Computed values

r²SCAN gives the (010) facet of Nb₂AsP [Imm2, No. 44] (8.5 Å film) a density of states within about 0.2 eV of the Fermi energy of 0.645 states/eV per atom.

r²SCAN gives Cs₄Bi₂AsCl₃ [Cm, No. 8] a mean atomic volume of 49 Å³/atom.

rSCAN predicts that a two-dimensional (2D) nanosheet of WSSe [R3m, No. 160] (3 layers) (remark: doubtful) has a CBM depth below vacuum of 5.3 eV.

LDA predicts that a two-dimensional (2D) nanosheet of WMoTe₄ (tungsten molybdenum telluride) [Pmn2₁, No. 31] (4 layers) has a work function of 4.0 eV.

GGA-PBE gives ceria (CeO₂) [Fm-3m, No. 225] a calculated energy gap of 1.9 eV. Experimentally, it has a band gap of 3.23 eV (fluorite, diffuse reflectance).

r²SCAN gives Ni₃Sn₃Bi intermetallic [Cm, No. 8] a minimum nearest-neighbour distance of 2.543 Å.

r²SCAN gives the (010) facet of TiIrSi₂ (titanium iridium silicide) [Pmc2₁, No. 26] (14.0 Å film) a work function of 4.8 eV.

r²SCAN predicts that a neutral Ge vacancy (next to 2 S and 1 Se) in a sheet of Ge2SSe (36-atom cell, from the pure elements) (remark: doubtful: it includes the strain energy of another functional's geometry) has an E_f of 0.5 eV.

GGA-PBEsol predicts that the Ir_Ni (q = 0) defect (site 2 of 3) in Ni₃IrSi₄ (nickel iridium silicide) [Pm, No. 6] (32-atom cell, from the pure elements) has an E_f of -0.3 eV.

GGA-PBEsol gives the Vac_Li (q = 0) defect (next to 1 As, 4 Li and 3 Sb) in Li₆SbAs [R-3m, No. 166] (32-atom cell) (remark: doubtful) a calculated largest eigenvalue gap in the neighborhood of the Fermi level of 0.836 eV.

PBE+U+D3 predicts that Rb₃NaMg₄F₁₂ (rubidium sodium magnesium fluoride) [Im-3m, No. 229] has a calculated largest eigenvalue gap in the neighborhood of the Fermi level of 6.598 eV and a calculated occupied-unoccupied gap of 6.598 eV.

r2SCAN+D3(BJ) predicts that CdTeMoO₆ [P-42₁m, No. 113] has an average electron effective mass of 1.65 m_e.

GGA-PBE predicts that Ga3PAsSb [Imm2] has a lowest q = 0 optical phonon frequency ν_opt (minus sign if imaginary) of 54.27 cm-1.

GGA-PBEsol gives the Si_Sb defect in In₃AlSb₂As₂ [C2, No. 5] (25% Si) a calculated largest eigenvalue gap in the neighborhood of the Fermi level of 0.212 eV and a calculated occupied-unoccupied gap of 0.000 eV.

revPBE+D3(BJ) predicts that a sheet of BiSbSeTe2 [R3m] (2 layers) (remark: doubtful) has an ionization potential of 4.9 eV.

GGA-PBE gives the (100) facet of GeSi₄ [C2/m, No. 12] (16.9 Å film, hydrogen-capped) a CBM depth below vacuum of 3.8 eV.

r²SCAN gives Hf₃Ge₂SiN₈ [C2/m, No. 12] an average electron effective mass of 0.49 m_e.

GGA-PBE predicts that the (001) surface of FeNi2 [I4/mmm] (15.9 Å film) has a work function of 4.5 eV.

MACE-MPA-0 (machine-learned potential) predicts that HfGeSi₂O₈ [Pmmm, No. 47] has a bulk modulus B of 230 GPa.

r2SCAN+rVV10 gives Mo₂SeTe₃ [P3m1, No. 156] a unit cell dimension a of 3.481 Å and a c-axis length of 13.90 Å.

LDA gives PtNiGeSi [P4mm, No. 99] (remark: doubtful: it includes the strain energy of another functional's geometry) an E_f of -0.4 eV per atom.

RPBE gives L10 PdNi (remark: without LO-TO splitting) a highest Γ-point phonon frequency of 227 cm-1.

SevenNet-l3i5 (machine-learned potential) predicts that the (001) surface of Co3Cu2 [C2/m] (11.8 Å film) has a surface energy γ of 1.9 J/m².

GGA-PBE predicts that Hf substituting for Nb (6-fold site) in Nb3B2 [P4/mbm] (1 in 18) has a ΔE_sub of 0.3 eV.